Simulation summary

scheelite-type calcium molybdate (space group No. 88), -2% biaxial strain in the (001) plane; r²SCAN (remark: without LO-TO splitting); highest phonon wavenumber at q = 0 (without LO–TO splitting): 905 1/cm; vs experimental value: unstrained CaMoO4 (I41/a): highest zone-centre phonon 877 cm⁻¹ (Raman spectroscopy)
Nb<sub>5</sub>Hf (space group No. 12); HSE06 (remark: without LO-TO splitting); highest phonon wavenumber at q = 0 (without LO–TO splitting): 197 1/cm